Formula  Space group  Case  Functional  Remark  Theoretical bandgap energy [eV]  expt.
orthorhombic PrLuSe3  Cmcm  -  B3LYP  4f levels left out  1.74  optical gap = 1.56 eV (at an unstated temperature, by diffuse reflectance)
orthorhombic tetrapotassium hexaniobate  Pna21  -  HSE06  -  4.39  band gap = 3.4 eV (layered structure)
scheelite-type calcium molybdenum oxide  -  r²SCAN-relaxed geometry  r²SCAN0  -  5.94  band gap = 4.76 eV (single crystal, optical absorption edge)
orthorhombic Ga2Sn2S5  Pna21  -  MS2  -  1.78  Ga2Sn2S5 (orthorhombic): band gap = 2.02 eV
orthorhombic corrosive sublimate  Pnma  after r2SCAN+rVV10 structural relaxation  G₀W₀@r²SCAN  -  5.17  optical gap = 4.45 eV (300 K, optical absorption edge)
CdCl2-type nickelous chloride  -  -  HSE06+D3  D3 may have made this false  4.24  band gap = 4.7 eV (single crystal, 100 K, photoconductivity)
rhombohedral thallium bismuth ditelluride  R-3m  after r2SCAN+rVV10 structural relaxation  DD-RSH-CAM  without spin–orbit coupling, which may invert its bands  0.49  -
orthorhombic strontium metaplumbate  -  r²SCAN-relaxed geometry  PBE0  -  2.04  band gap = 1.76 eV (optical)
rock salt barium monotelluride  Fm-3m  after r2SCAN+rVV10 structural relaxation  PBEsol-1/2  -  3.11  -
CePO4  P21/c  -  HSE06+D3  -  4.61  -
rock salt manganous oxide  -  -  HSEsol  -  2.95  band gap = 3.6 eV (298 K)
V4O7  P-1  -  revPBE  -  0.00  band gap = 0.15 eV
marcasite-type ruthenium diphosphide  -  -  LDA  -  0.45  optical gap = 1.0 eV (ceramic, 298 K, approximate, sintered, diffuse reflectance)
monoclinic Na2In2SiS6  Cc  -  HSE06+D3  -  3.50  band gap = 3.27 eV (monoclinic)
orthorhombic heptachromium tricarbide  -  -  revTPSS  -  0.00  Cr7C3 (phase not stated): band gap = 0 eV (metallic, no gap)
orthorhombic palladium(II) iodate  Pbca  -  BEEF-vdW  -  1.16  -
rock salt chromium(III) nitride  -  r²SCAN-relaxed geometry  G₀W₀@r²SCAN  -  0.72  -
NaCl-type dysprosium monoarsenide  -  -  revPBE+D3  4f levels left out  0.00  -
CuSCN  Pbca  -  r²SCAN0  -  4.66  CuSCN (β, R3m): optical gap = 3.6 eV (p-type, absorption edge at 345 nm, diffuse reflectance)
monoclinic potassium triborate  P21/c  -  B3LYP  -  7.10  -
1T-zirconium disulphide  P-3m1  after r2SCAN+rVV10 structural relaxation  mTASK  -  1.84  band gap = 1.7 eV (1T)
monoclinic calcium aluminum silicon nitride  Cc  -  BLYP  -  3.46  CaAlSiN3 (orthorhombic, Cmc21): band gap = 4.91 eV
monoclinic NaBa2Cu3S5  C2/m  r²SCAN-relaxed geometry  HSE06  -  1.56  -
sillenite-type Bi12TiO20  -  -  PBE0  -  4.33  optical gap = 2.9 eV (sillenite, approximate absorption edge)
monoclinic K2AgIn3Se6  C2/c  after r2SCAN+rVV10 structural relaxation  PBE0  -  2.76  -
Ag2Mo2O7  P-1  -  HSEsol  -  3.15  band gap = 2.63 eV (diffuse reflectance)
1:2 ordered perovskite barium magnesium tantalum oxide  -  -  PBE  -  3.38  -
trigonal bismuth tellurium iodide  P3m1  -  BLYP  it relaxed far from the starting structure  1.40  optical gap = 0.39 eV (295 K, absorption)
trigonal CaZn2P2  P-3m1  -  revPBE  -  0.95  -
Sr(OH)2  Pnma  -  RPBE  it relaxed far from the starting structure  3.66  -
orthorhombic barium chromate(VI)  Pnma  r²SCAN-relaxed geometry  r²SCAN0  -  5.40  optical gap = 2.63 eV (at an unstated temperature)
LiSrBO3  P21/c  on the r2SCAN structure  an optimally tuned hybrid with spin-orbit coupling  -  7.98  LiSrBO3 (P21/c): optical gap = 5.81 eV (powder, Gd-doped phosphor study, sol-gel, diffuse reflectance)